## TiCrCN (R3m, no. 160)
optB88-vdW results
density of states within about 0.2 eV of the Fermi energy: 0.679 states/eV per atom
mean Fermi velocity ⟨vF⟩: 2.567 10⁵ m/s
spin polarization around the Fermi energy: 42.58 %
max. atomic spin moment ms: 1.681 Bohr magnetons

## MoTa5N6 (Pmm2, no. 25)
PET-OMAD-S (machine-learned potential) results
lowest zone-centre optic mode frequency (negative when imaginary): 117.2 cm^-1

## rutile VO2 (P42/mnm), +3% uniaxial strain along [100]
PBE results
density of states within about 0.2 eV of the Fermi energy: 0.470 states/eV per atom
spin polarization around the Fermi energy: 96.71 %
max. atomic spin moment ms: 1.176 Bohr magnetons

## Ti2SiGe3 (P3m1)
PET-MAD-S 1.6 (machine-learned potential) results
remark: doubtful: it relaxed to a cell whose proportions differ from the given one's by over 8%
volume: 23.2 A^3/atom

## VSnSe4, sheet
WC results
remark: doubtful
spin polarization around the Fermi energy: 56.01 %
max. atomic spin moment ms: 1.091 Bohr magnetons

## titania (P3221, no. 154)
PBEsol results
volume: 19.7 A^3/atom
observed: TiO2 (P42/mnm): volume = 10.38 Å³/atom (diffraction)

## Ga2Ti2Ca (P4/nmm, no. 129), lattice parameters set to CaTi2Pb2 values
SCAN results
max. atomic spin moment ms: 1.299 Bohr magnetons

## NiCoTe2 (R-3m, no. 166)
vdW-DF results
density of states within about 0.2 eV of the Fermi energy: 1.165 states/eV per atom
mean Fermi velocity ⟨vF⟩: 3.456 10⁵ m/s

## Ti2BiLiO6 (R3, no. 146)
r²SCANh results
calculated band gap: 3.76 eV

## ordered Si1.5Ge0.5C (Imm2, no. 44), uniaxially strained by +1.6% along [100], zero transverse strain
PBEsol results
mean nearest-neighbor separation: 1.990 angstrom
distance from carbon to the closest atom in its first coordination shell: 1.919 angstrom
distance from C to its farthest first-shell neighbor: 1.947 angstrom

## ThCr2Si2-type Rh2BaAs2 (I4/mmm, no. 139), +2% [100] uniaxial strain
PET-MAD-S 1.6 (machine-learned potential) results
strain energy: 2.800 meV atom⁻¹
uniaxial tensile stress (negative in compression): 2.156 GPa

## TiZrBa2O6 (P4/mmm, no. 123), sheared by +2.4% between the [100] and [001] axes
optB88-vdW results
remark: doubtful
conduction-band effective mass: 0.71 m_e

## Ge3C (P-3m1)
GFN1-xTB (tight binding) results
remark: without LO-TO splitting
maximum zone-center phonon frequency (no LO-TO splitting): 536 cm^-1

## AgP2SbSe6 (C2)
MACE-MPA-0+D3(BJ) (machine-learned potential) results
volume: 25.2 A^3/atom

## In4ScAlN6 (P3m1), at 5 GPa
PET-OMat-S (machine-learned potential) results
remark: without LO-TO splitting
maximum zone-center phonon frequency (no LO-TO splitting): 744 cm^-1

## ZnCoTe2 (R3m, no. 160), +3% [1-100] uniaxial strain
PBE results
density of states within about 0.2 eV of the Fermi energy: 0.526 states/eV per atom
mean Fermi velocity ⟨vF⟩: 3.526 10⁵ m/s
spin polarization around the Fermi energy: -10.84 %
max. atomic spin moment ms: 1.756 Bohr magnetons

## ordered HfS0.5Se1.5, free-standing 2D crystal, strained +3% along both in-plane axes
HSE06@PBE results
calculated band gap: 1.86 eV

## Al2GaAsSb2 (Cm, no. 8)
MACE-MPA-0 (machine-learned potential) results
volume: 27.5 A^3/atom

## Cd2AsCl (P3m1, no. 156), under an applied pressure of 3 GPa
r²SCAN+D3(BJ) results
volume: 25.1 A^3/atom

## brucite-type H2CoO2, +1.6% (0001) biaxial strain
optB88-vdW results
spin polarization around the Fermi energy: -99.93 %
max. atomic spin moment ms: 2.619 Bohr magnetons
strain energy: 2.810 meV atom⁻¹
half-trace of the in-plane stress tensor (compression negative): 2.557 GPa

## ZnHg3MgTe5 (Imm2, no. 44)
r2SCAN results
calculated lowest direct bandgap: 0.514 eV

## MgHg4SeTe4 (I-4, no. 82), +0.75% [110] uniaxial strain
PBE results
unit-cell edge length c: 6.516 angstrom
crystallographic density Dx: 6.706 g/cc
mean nearest-neighbor separation: 2.777 angstrom
distance from magnesium to the closest atom in its first coordination shell: 2.815 angstrom
distance from Mg to its farthest first-shell neighbor: 2.818 angstrom
mean strain normal to the load axis: -0.284 %

## AuIn2 (Fm-3m)
PBEsol results
c44: 24.69 GPa
VRH Poisson's ratio: 0.357
speed of sound (longitudinal, polycrystalline): 3.125 km s⁻¹
transverse sound velocity vt of the polycrystalline aggregate: 1.474 km s⁻¹
Debye temperature ΘD from the average sound velocity: 172.9 K
observed: Debye temperature = 187 K (CaF2 type, calorimetric, from 1.4-4.2 K heat capacity, low-temperature calorimetry)

## AlGa5N4As2 (P3m1, no. 156)
PBEsol results
incompressibility: 115 GPa

## CSi7 (P-4m2, no. 115)
PET-OMat-S (machine-learned potential) results
volume: 17.6 A^3/atom

## BiTaP2O10 (Pm, no. 6)
r2SCAN results
calculated band gap: 0.00 eV

## Cd2C (Fm-3m, no. 225)
AM05 results
lowest zone-centre optic mode frequency (negative when imaginary): 143.7 cm^-1

## natisite-type TiLi2GeO5
LDA results
conduction-band effective mass: 2.36 m_e

## Cu4Ni2Co (Imm2, no. 44), +1.5% [010] uniaxial strain
PBE results
density of states within about 0.2 eV of the Fermi energy: 1.035 states/eV per atom
spin polarization around the Fermi energy: -58.87 %
max. atomic spin moment ms: 1.630 Bohr magnetons
strain energy: 0.860 meV atom⁻¹
uniaxial tensile stress (negative in compression): 1.684 GPa

## Zn4Mg3O7 (R3m, no. 160), (11-20)-plane biaxial strain: +2%, cell clamped out of plane
SevenNet-l3i5 (machine-learned potential) results
strain energy: 8.555 meV atom⁻¹
half-trace of the in-plane stress tensor (compression negative): 5.351 GPa

## Al5Co2MnPtIr (Pm)
LDA results
density of states within about 0.2 eV of the Fermi energy: 0.460 states/eV per atom
spin polarization around the Fermi energy: -31.91 %
max. atomic spin moment ms: 1.014 Bohr magnetons

## TlRbTe2 (P63/mmc, no. 194)
WC results
c12: 25.64 GPa
c13: 18.30 GPa
c33: 46.05 GPa